According to PBE0, In$_{3}$P$_{2}$As (P3m1) (+2% biaxial strain in (0001), no Poisson relaxation) has a computed lowest direct bandgap of 1.660 eV.
According to LDA, α-PbO (-0.5% biaxial strain parallel to (001)) has a computed lowest direct bandgap of 2.126 eV. When unstrained PbO (P4/nmm) is measured, the smallest direct gap is 2.84 eV (300 K, optical absorption).
According to RPBE+D3, CsCuO (Cmcm) has a computed lowest direct bandgap of 1.201 eV.
According to HSE06@PBE, LaYAl$_{2}$O$_{6}$ (P4/mmm) has a computed lowest direct bandgap of 5.356 eV.
According to HSE06@PBE, trigonal Al2LuYO6 (P-3m1, No. 164) (+2% biaxial strain in the (0001) plane) has a computed lowest direct bandgap of 5.588 eV.
At the HSE06@PBE level, SrAgOF (P4/nmm) (at p = 8 GPa) shows a computed lowest direct bandgap of 1.772 eV.
At the HSE06@PBE level, InGaAlN$_{3}$ (Cm) (+3% biaxial strain parallel to (001)) shows a computed lowest direct bandgap of 2.156 eV.
According to rSCAN, LaYSc$_{2}$O$_{6}$ (Fm$\bar{3}$m) (at the lattice parameters of LaYAl$_{2}$O$_{6}$) has a computed lowest direct bandgap of 2.836 eV.
At the GGA-PBEsol level, ScGa2AlO6 (R3) shows a computed lowest direct bandgap of 4.175 eV.
According to r2SCAN0, ScGaN$_{2}$ (R$\bar{3}$m) has a computed lowest direct bandgap of 5.354 eV.
At the HSE06@PBE level, Ge$_{2}$SiN$_{4}$ (Cc) (at p = 8 GPa) shows a computed lowest direct bandgap of 4.627 eV.
According to HSE06@PBE, SrAl$_{2}$ZrO$_{6}$ (R32) has a computed lowest direct bandgap of 5.550 eV.
At the HSE06@PBE level, hexagonal Na$_{3}$Sb (P6$_{3}$/mmc) (at p = 1.5 GPa) shows a computed lowest direct bandgap of 1.216 eV. Experimentally, Na3Sb (α, P63/mmc) at ambient pressure has a band gap of 1.1 eV.
At the PBE0@PBE level, CsO$_{3}$Cl (R3m) shows a computed lowest direct bandgap of 7.856 eV.
According to GFN1-xTB (tight binding), 15R-SiC (R3m) (-0.5% biaxial strain in the (0001) plane) has a computed lowest direct bandgap of 3.107 eV. Measurements on unstrained SiC (3C, F-43m) find a smallest direct gap of 6.0 eV (298 K).
According to mBJ, Mg$_{2}$Cd$_{3}$SeTe$_{4}$ (R3m) has a computed lowest direct bandgap of 1.609 eV.
According to GGA-PBE, In$_{3}$AlN$_{4}$ (P3m1) has a computed lowest direct bandgap of 0.177 eV.
According to WC, CuPt-ordered Ga$_{2}$PAs has a computed lowest direct bandgap of 0.847 eV. In the lab, GaP0.5As0.5 (alloy, F-43m) shows a smallest direct gap of 2.04 eV (polycrystal, 1e+17 carriers per cm³, 300 K, electroreflectance).
At the HSE06@PBE level, BiIn3O6 (R3) (+2% biaxial strain in the (11-20) plane) shows a computed lowest direct bandgap of 3.430 eV.
According to GGA-PBEsol, InGa$_{2}$AlAs$_{4}$ (Pm) has a computed lowest direct bandgap of 0.453 eV.
According to HSE06@PBE, SiGe (Ama2) has a computed lowest direct bandgap of 1.024 eV.
At the GW (G0W0 from LDA) level, antifluorite Na$_{2}$O (+1.6% biaxial strain parallel to (110)) shows a computed lowest direct bandgap of 3.887 eV.
At the PBE0 level, BN (F-43m) shows a computed lowest direct bandgap of 11.31 eV. When BN (hexagonal (h-BN), P63/mmc) is measured, the smallest direct gap is 6.4 eV (film, 300 K, photocurrent spectroscopy).
At the HSE level, In$_{2}$Ga$_{2}$NAs$_{3}$ (Pm) (+1% biaxial strain in (100), no Poisson relaxation) shows a computed lowest direct bandgap of 0.331 eV.
At the PBE+D4 level, SiO2 (P1) (+1% biaxial strain in the (001) plane) shows a computed lowest direct bandgap of 5.617 eV. As measured, unstrained SiO2 (P42/mnm) has an optical gap of 8.75 eV (single crystal, 290 K, optical absorption threshold).
At the GGA-PBE level, Zn5S4Te (I-4m2) (-1.5% biaxial strain in the (001) plane) shows a computed lowest direct bandgap of 1.262 eV.
According to PBEsol+D3(BJ), MgCdZn$_{2}$O$_{4}$ (Amm2) has a computed lowest direct bandgap of 0.649 eV.
According to PBE+D3(BJ), WMoSe$_{4}$ (P$\bar{6}$m2) ([1$\bar{1}$00]–[11$\bar{2}$0] shear strain: +1.2%) has a computed lowest direct bandgap of 1.329 eV. Experimentally, unstrained WMoSe4 (alloy, P63/mmc) has a smallest direct gap of 1.56 eV (optical absorption at room temperature).
According to HSE06@PBE, HfGe4SiN8 (C2/m) (-1.5% uniaxial strain along [001]) has a computed lowest direct bandgap of 2.251 eV.
At the r²SCAN level, Ba$_{2}$YInSe$_{5}$ (Cmc2$_{1}$) (+1% biaxial strain parallel to (001)) shows a computed lowest direct bandgap of 1.577 eV. Measurements on unstrained Ba2YInSe5 (Cmc21) find a band gap of 2.31 eV (powder, diffuse reflectance).
According to HSE06+D3(BJ), Ba$_{2}$TiZrO$_{6}$ (P4/mmm) has a computed lowest direct bandgap of 3.843 eV.
At the r2SCAN+D3(BJ) level, InGa$_{7}$Se$_{7}$S (P3m1) ([1$\bar{1}$00]–[0001] shear strain: +1.5%) shows a computed lowest direct bandgap of 1.337 eV.